Simulation summary

| crystal | symmetry | case | functional | result | observed |
|---|---|---|---|---|---|
| ordered W0.5Mo0.5N | Cm | - | DFT (PBE) | lattice parameter a 12.50 angstrom; length of lattice vector b 2.854 angstrom; unit-cell edge length c 7.580 angstrom; calculated density 12.61 g/cm3; average nearest-neighbor distance ⟨d_NN⟩ 2.175 angstrom; angle β between the conventional lattice vectors a and c 116.0 degrees | - |
| ordered Bi2Te1.5Se1.5 | - | atomically thin sheet | DFT (PBE) | lattice parameter a 4.299 angstrom; length of lattice vector b 7.454 angstrom; thickness between the outermost atoms 7.443 angstrom | - |
| strontium disilicide (SrSi2) | P4_132 | - | DFT (r2SCAN) | lattice parameter a 6.539 angstrom; calculated density 3.416 g/cm3; average nearest-neighbor distance ⟨d_NN⟩ 2.682 angstrom; shortest nearest-neighbor distance 2.390 angstrom | a = 6.54 Å (SrSi2 type), density 3.35 g/cm³ (cubic) |
| sodium tetrathiotantalate (Na3TaS4) | P-43m | - | DFT (r2SCAN) | lattice parameter a 6.880 angstrom | - |
| SnGe2 | P3m1 | In substituting for Sn (site 2 of 2), 1 in 8 | DFT (PBEsol) | lattice parameter a 4.214 angstrom; unit-cell edge length c 10.40 angstrom; average distance from the dopant site to its 4 nearest neighbors 2.597 angstrom; atomic volume change ΔΩ/Ω_0 -0.167 % | - |
| ordered InP0.25As0.25Sb0.5 | R3m | - | DFT (PBEsol) | lattice parameter a 4.424 angstrom; unit-cell edge length c 43.39 angstrom | - |
| fergusonite yttrium orthoniobate | C2/c | nitrogen incorporated on the oxygen sublattice (N_O) (4-fold site), 12.5% N doping | DFT (PBE) | lattice parameter a 7.089 angstrom; length of lattice vector b 11.13 angstrom; unit-cell edge length c 5.074 angstrom; average distance from the impurity site to its closest neighbour 1.979 angstrom; atomic volume change ΔΩ/Ω_0 1.054 % | - |
| ordered SrHf0.5Ti0.5O3 | I4/m | tin incorporated on the titanium sublattice (Sn_Ti), substitution level 1/4 | DFT (PBEsol) | lattice parameter a 5.625 angstrom; unit-cell edge length c 8.089 angstrom; average distance from the dopant site to its 6 nearest neighbors 2.038 angstrom; atomic volume change ΔΩ/Ω_0 1.465 % | - |
| hexagonal tantalum disilicide | - | - | DFT (PBE) | lattice parameter a 4.807 angstrom; unit-cell edge length c 6.595 angstrom; calculated density 8.948 g/cm3; average nearest-neighbor distance ⟨d_NN⟩ 2.583 angstrom; avg. distance from Ta to its 10 NNs 2.713 angstrom | a = 4.783, c = 6.565 Å (hexagonal), density 9.1 g/cm³ (ceramic, 298 K) |
| orthorhombic platinum monosilicide | Pnma | - | DFT (PBE) | lattice parameter a 5.652 angstrom; length of lattice vector b 3.630 angstrom; unit-cell edge length c 5.992 angstrom; calculated density 12.06 g/cm3; average nearest-neighbor distance ⟨d_NN⟩ 2.439 angstrom; shortest nearest-neighbor distance 2.439 angstrom | a = 5.577 Å (diffraction, on the paper's own axes), density 12.4 g/cm³ (300 K) |
| ordered Sn0.5Ge0.5 | Imm2 | aluminum incorporated on the tin sublattice (Al_Sn) (site 5 of 5), substitution level 1/15 | DFT (r2SCAN) | lattice parameter a 4.285 angstrom; length of lattice vector b 4.319 angstrom; unit-cell edge length c 30.72 angstrom; average distance from the dopant site to its 4 nearest neighbors 2.511 angstrom; atomic volume change ΔΩ/Ω_0 -1.425 % | - |
| wurtzite Si0.5Ge0.5 | P6_3mc | - | DFT (PBEsol) | lattice parameter a 3.913 angstrom; unit-cell edge length c 6.462 angstrom; calculated density 3.904 g/cm3; average nearest-neighbor distance ⟨d_NN⟩ 2.401 angstrom; smallest separation between two non-hydrogen atoms 2.401 angstrom | - |
| Cl6 Mg2 Zn1 | - | atomically thin sheet | DFT (r2SCAN) | lattice parameter a 3.600 angstrom; length of lattice vector b 18.69 angstrom; average nearest-neighbor distance ⟨d_NN⟩ 2.480 angstrom; thickness between the outermost atoms 2.747 angstrom; avg. distance from Zn to its 6 NNs 2.471 angstrom | - |
| titanium monosilicide (TiSi) | Pnma | zinc incorporated on the silicon sublattice (Zn_Si), 25% Zn-doped, under +2.4% (100) epitaxial strain | DFT (PBE) | lattice parameter a 6.507 angstrom; length of lattice vector b 3.738 angstrom; unit-cell edge length c 5.131 angstrom; average distance from the dopant site to its 9 nearest neighbors 2.636 angstrom; atomic volume change ΔΩ/Ω_0 1.690 % | - |
| rock-salt ThN | Fm-3m | - | DFT (r2SCAN) | lattice parameter a 5.169 angstrom; calculated density 11.83 g/cm3; average nearest-neighbor distance ⟨d_NN⟩ 2.585 angstrom; avg. distance from Th to its 6 NNs 2.585 angstrom | a = 5.159 Å (NaCl type, 298 K, melted in 1.5 atm N2, purest sample, Debye-Scherrer X-ray diffraction), density 11.9 g/cm³ |
| beta-HGaO2 | - | tin incorporated on the gallium sublattice (Sn_Ga), substitution level 1/8 | DFT (r2SCAN) | lattice parameter a 3.028 angstrom; length of lattice vector b 4.409 angstrom; unit-cell edge length c 4.997 angstrom; average distance from the dopant site to its 6 nearest neighbors 2.166 angstrom; atomic volume change ΔΩ/Ω_0 5.639 % | - |
| CdSnSb2 | R3m | - | DFT (PBE) | lattice parameter a 4.703 angstrom; unit-cell edge length c 22.76 angstrom; calculated density 5.424 g/cm3; average nearest-neighbor distance ⟨d_NN⟩ 2.837 angstrom; shortest nearest-neighbor distance 2.784 angstrom | - |
| B1 N3 Zn3 | P4/mmm | - | DFT (PBE) | lattice parameter a 3.068 angstrom; unit-cell edge length c 7.993 angstrom | - |
| Ag1 Co2 Ni1 | P3m1 | copper incorporated on the nickel sublattice (Cu_Ni) (site 2 of 2), 12.5% Cu doping | DFT (PBEsol) | lattice parameter a 2.582 angstrom; unit-cell edge length c 16.85 angstrom; average distance from the dopant site to its 12 nearest neighbors 2.522 angstrom; atomic volume change ΔΩ/Ω_0 0.496 % | - |
| AsP | R3m | - | DFT (PBEsol) | lattice parameter a 3.635 angstrom; unit-cell edge length c 9.606 angstrom; calculated density 4.801 g/cm3; average nearest-neighbor distance ⟨d_NN⟩ 2.427 angstrom; shortest nearest-neighbor distance 2.427 angstrom | - |
| Cu3 Ni3 Sn2 | Pmm2 | zinc incorporated on the copper sublattice (Zn_Cu) (site 2 of 2), substitution level 1/12 | DFT (PBEsol) | lattice parameter a 4.277 angstrom; length of lattice vector b 5.370 angstrom; unit-cell edge length c 4.563 angstrom; average distance from the dopant site to its 12 nearest neighbors 2.675 angstrom; atomic volume change ΔΩ/Ω_0 0.673 % | - |
| HfTiN2 | P4/mmm | - | DFT (PBEsol) | lattice parameter a 3.096 angstrom; unit-cell edge length c 4.361 angstrom | - |
| As5 Ga3 In3 Sb1 | P3m1 | germanium incorporated on the arsenic sublattice (Ge_As) (site 1 of 5), substitution level 1/20 | DFT (r2SCAN) | lattice parameter a 4.199 angstrom; unit-cell edge length c 20.93 angstrom; average distance from the dopant site to its 4 nearest neighbors 2.499 angstrom; atomic volume change ΔΩ/Ω_0 -0.245 % | - |
| ω-zirconium | P6/mmm | - | DFT (PBEsol) | lattice parameter a 4.976 angstrom; unit-cell edge length c 3.110 angstrom; calculated density 6.814 g/cm3; average nearest-neighbor distance ⟨d_NN⟩ 2.952 angstrom; avg. distance from Zr to its 11 NNs 3.167 angstrom | a = 5.036, c = 3.109 Å (ω (hexagonal), metastable after pressure release), density 6.59 g/cm³ (ω) |